First-principles data

formula & space group & case & functional & result & experiment \\
\hline
SiO2 & I4_1/amd & at 8 GPa & PBE+D3(BJ) & density ρ 3.961 g/cm^3; avg. NN distance rNN 1.757 Å; closest interatomic contact involving silicon 1.757 Å & SiO2 (hexagonal quartz-like) at ambient pressure: density 2.65 g/cm³ \\
CdZn3Se4 & P-43m & -0.8% biaxial strain in the (001) plane & GGA-PBEsol & density ρ 5.486 g/cm^3; avg. NN distance rNN 2.468 Å; shortest center-to-vertex distance in the Cd coordination polyhedron 2.599 Å; longest Cd–neighbour distance in the first coordination sphere 2.599 Å; lattice strain perpendicular to the (001) planes 1.019 % & - \\
Zr3NiSi4 & Pm & - & GGA-PBEsol & density ρ 5.681 g/cm^3; avg. NN distance rNN 2.489 Å; lattice parameter a 5.125 Å; lattice parameter b 3.792 Å; c-axis lattice parameter 6.798 Å; conventional-cell β 100.3 degrees & - \\
ordered Mg0.75Cd0.25 & Pm-3m & +0.8% uniaxial strain along [001] & GGA-PBEsol & density ρ 3.594 g/cm^3; avg. NN distance rNN 3.106 Å; shortest center-to-vertex distance in the Mg coordination polyhedron 3.106 Å; longest Mg–neighbour distance in the first coordination sphere 3.122 Å; avg. transverse strain εT -0.252 % & - \\
ordered Ga0.5Al0.5N & R3m & - & DFT-LDA & density ρ 4.842 g/cm^3; avg. NN distance rNN 1.893 Å; lattice parameter a 3.116 Å; c-axis lattice parameter 15.26 Å; ⟨d⟩ from the Ga site to its 4 NNs 1.926 Å & - \\
rhombohedral ScCuO2 & - & - & GGA-PBEsol & density ρ 4.627 g/cm^3; avg. NN distance rNN 1.891 Å; lattice parameter a 3.207 Å; c-axis lattice parameter 16.98 Å; ⟨d⟩ from the Sc site to its 6 NNs 2.111 Å & a = 3.22, c = 17.099 Å (delafossite) \\
sodium lanthanum lead oxide NaLaPb2O6 & I-42m & - & GGA-PBE & density ρ 7.461 g/cm^3; avg. NN distance rNN 2.260 Å; lattice parameter a 5.872 Å; c-axis lattice parameter 8.680 Å; ⟨d⟩ from the Pb site to its 6 NNs 2.181 Å & - \\
B2 MgAu & Pm-3m & - & GGA-PBEsol & density ρ 10.64 g/cm^3; avg. NN distance rNN 2.820 Å; lattice parameter a 3.257 Å; ⟨d⟩ from the Mg site to its 8 NNs 2.820 Å & a = 3.266 Å (CsCl type (B2)) \\
L11 NiCu & - & - & GGA-PBEsol & density ρ 9.373 g/cm^3; avg. NN distance rNN 2.476 Å; lattice parameter a 2.476 Å; c-axis lattice parameter 12.24 Å; ⟨d⟩ from the Cu site to its 12 NNs 2.483 Å & - \\
Zr2CS2 & I4/mmm & - & PBE+D3(BJ) & density ρ 4.338 g/cm^3; avg. NN distance rNN 2.393 Å; lattice parameter a 4.386 Å; c-axis lattice parameter 10.29 Å; ⟨d⟩ from the Zr site to its 2 NNs 2.193 Å & - \\
Mg2HfSnO6 & P4/mmm & - & GGA-PBEsol & density ρ 5.679 g/cm^3; avg. NN distance rNN 2.161 Å; lattice parameter a 4.024 Å; c-axis lattice parameter 7.980 Å; ⟨d⟩ from the Mg site to its 12 NNs 2.837 Å & - \\
intermetallic Pt2AuSn & Fm-3m & - & GGA-PBE & density ρ 16.66 g/cm^3; avg. NN distance rNN 2.838 Å; lattice parameter a 6.553 Å; ⟨d⟩ from the Pt site to its 8 NNs 2.838 Å & - \\
hafnium tungsten carbide HfW3C4 & P-43m & - & GGA-PBE & density ρ 11.87 g/cm^3; avg. NN distance rNN 2.051 Å; lattice parameter a 4.775 Å; ⟨d⟩ from the W site to its 4 NNs 2.033 Å & - \\
potassium bromide KBr & Pm-3m & - & GGA-PBE & density ρ 3.007 g/cm^3; avg. NN distance rNN 3.495 Å; lattice parameter a 4.035 Å; ⟨d⟩ from the K site to its 8 NNs 3.495 Å & KBr (NaCl type, Fm-3m): density 2.75 g/cm³ (293 K, X-ray) \\
WNiAl2 & Fm-3m & - & GGA-PBE & density ρ 8.829 g/cm^3; avg. NN distance rNN 2.626 Å; lattice parameter a 6.065 Å; ⟨d⟩ from the W site to its 8 NNs 2.626 Å & - \\
NaCl-type BiSc & - & - & GGA-PBE & density ρ 7.686 g/cm^3; avg. NN distance rNN 3.016 Å; lattice parameter a 6.032 Å; ⟨d⟩ from the Bi site to its 6 NNs 3.016 Å & a = 5.954 Å (NaCl type, X-ray diffraction) \\
Mo6RhPt & P4/mmm & - & r2SCAN meta-GGA & density ρ 11.85 g/cm^3; avg. NN distance rNN 2.778 Å; lattice parameter a 3.941 Å; c-axis lattice parameter 7.879 Å; ⟨d⟩ from the Mo site to its 12 NNs 2.787 Å & - \\
Sn2Cu & Fm-3m & - & GGA-PBEsol & density ρ 7.649 g/cm^3; avg. NN distance rNN 2.769 Å; lattice parameter a 6.394 Å; ⟨d⟩ from the Sn site to its 4 NNs 2.769 Å & - \\
ZrSiCSn & Pmn2_1 & - & GGA-PBEsol & density ρ 6.225 g/cm^3; avg. NN distance rNN 2.234 Å; lattice parameter a 3.214 Å; lattice parameter b 9.320 Å; c-axis lattice parameter 4.453 Å; average distance from the Zr site to its first coordination shell 2.963 Å & - \\
NbAs & I41md & - & r2SCAN meta-GGA & density ρ 7.923 g/cm^3; avg. NN distance rNN 2.625 Å; lattice parameter a 3.456 Å; c-axis lattice parameter 11.78 Å; ⟨d⟩ from the As site to its 6 NNs 2.627 Å & density 7.93 g/cm³ (tetragonal), a = 3.45, c = 11.671 Å (single crystal, 295 K, single-crystal X-ray diffraction) \\
SnSi7 & R3 & - & GGA-PBE & density ρ 3.292 g/cm^3; avg. NN distance rNN 2.388 Å; lattice parameter a 9.735 Å; c-axis lattice parameter 5.814 Å; ⟨d⟩ from the Sn site to its 4 NNs 2.629 Å & - \\
intermetallic EuCaBi & I4/mmm & - & GGA-PBEsol & density ρ 6.968 g/cm^3; avg. NN distance rNN 3.244 Å; lattice parameter a 4.700 Å; c-axis lattice parameter 17.31 Å; ⟨d⟩ from the Eu site to its 8 NNs 3.338 Å & - \\
B2 NiAl & - & - & GGA-PBE & density ρ 5.873 g/cm^3; avg. NN distance rNN 2.506 Å; lattice parameter a 2.893 Å; ⟨d⟩ from the Ni site to its 8 NNs 2.506 Å & density 5.86 g/cm³, a = 2.89 Å (β, CsCl type, 298 K) \\
nickel indium silicide NiInSi & I4mm & - & GGA-PBEsol & density ρ 7.142 g/cm^3; avg. NN distance rNN 2.526 Å; lattice parameter a 2.904 Å; c-axis lattice parameter 11.11 Å; ⟨d⟩ from the Ni site to its 4 NNs 2.372 Å & - \\